monoclinic Mo4S3Se2Te3 [Pm, #6] by r2SCAN+rVV10 => lattice parameter a 5.754 Å, cell length b 3.343 Å, lattice parameter c 13.54 Å
orthorhombic Hf4AuZn3 intermetallic [Pmm2, #25], zirconium atom occupying a hafnium lattice site (Zr_{Hf}) (next to 2 Au, 6 Hf and 5 Zn), 1 in 16 by DFT-r2SCAN => lattice parameter a 3.304 Å, cell length b 4.159 Å, lattice parameter c 10.79 Å, average bond length at the dopant site (13 nearest neighbors) 3.081 Å, volume change per atom 0.235 %
Pb3Sn3SeTe5 [P2/m] by DFT-r2SCAN => lattice parameter a 7.840 Å, cell length b 4.520 Å, lattice parameter c 11.08 Å
NaAl2TaO6 [R-3] by DFT-PBEsol => lattice parameter a 5.150 Å, lattice parameter c 14.36 Å, mass density 5.345 g/cm3, mean nearest-neighbour distance 1.889 Å, mean nearest-neighbour (NN) distance of aluminum for a coordination number of 3 1.826 Å
orthorhombic Hf3N2O3 [Cmc2_1, #36], phosphorus atom occupying a nitrogen lattice site (P_{N}) (3-fold site), 1 in 8 by DFT-r2SCAN => lattice parameter a 3.919 Å, cell length b 10.78 Å, lattice parameter c 10.78 Å, average bond length at the dopant site (3 nearest neighbors) 2.504 Å, volume change per atom 1.623 %
rhombohedral zirconium titanium selenide ZrTi3Se8 [R-3m, #166] by r2SCAN+D3(BJ) => lattice parameter a 7.205 Å, lattice parameter c 18.78 Å, mass density 5.113 g/cm3, mean nearest-neighbour distance 2.569 Å, average interlayer spacing 6.260 Å
rhombohedral titanium nickel sulfide Ti3NiS6 [R-3, #148] by DFT-r2SCAN => lattice parameter a 5.883 Å, lattice parameter c 16.93 Å [expt.: a = 5.88, c = 16.98 Å (diffraction)]
tetragonal CaGa4 intermetallic [I4/mmm, #139], lanthanum atom occupying a calcium lattice site (La_{Ca}), 1 in 9 by DFT-r2SCAN => lattice parameter a 4.336 Å, average bond length at the dopant site (16 nearest neighbors) 3.373 Å, volume change per atom 0.366 %